We ran r²SCAN on smithsonite (ZnCO3) (R-3c) (at 6 GPa) and found that its mean atomic volume is 9 Å³/atom. Measurements on ZnCO3 (R-3c) at ambient pressure find a volume of 9.39 Å³/atom (diffraction).

We ran MACE-MPA-0 (machine-learned potential) on CuHg2InTeS3 (P1) and found that its mean atomic volume is 27 Å³/atom.

We ran Stillinger-Weber (force field) on Hg6SeTe5 (P3m1) and found that its mean atomic volume is 33 Å³/atom.

When V3SnN (Pm-3m) is calculated with LAK, the mean atomic volume is 13 Å³/atom.

When InGa2Al2P5 (Imm2) is calculated with GGA-PBEsol, the mean atomic volume is 21 Å³/atom.

We ran EAM (force field) on PtAu3 (C2/m) (-2.4% biaxial strain parallel to (001)) and found that its mean atomic volume is 17 Å³/atom.

When Ca2PtPd (Fm-3m) is calculated with TPSS, the mean atomic volume is 21 Å³/atom.

We ran MACE-MPA-0 (machine-learned potential) on MgHg4STe4 (I-4m2) (+1.5% biaxial strain parallel to (001)) and found that its mean atomic volume is 35 Å³/atom.

We ran r²SCAN on Ni3In2Au (P6/mmm) and found that its mean atomic volume is 17 Å³/atom.

We ran GGA-PBEsol on zircon LuVO4 (under 6 GPa) and found that its mean atomic volume is 12 Å³/atom. Experimentally, LuVO4 (I41/amd) at ambient pressure has a volume of 12.80 Å³/atom (298 K, diffraction).

We ran r2SCAN+rVV10 on 2H-MoTe2 (P63/mmc) (+2% biaxial strain in the (0001) plane) and found that its mean atomic volume is 27 Å³/atom. Experimentally, unstrained MoTe2 (P63/mmc) has a volume of 24.96 Å³/atom (diffraction).

We ran LAK on BaAuInGe2 (I-4m2) and found that its mean atomic volume is 26 Å³/atom.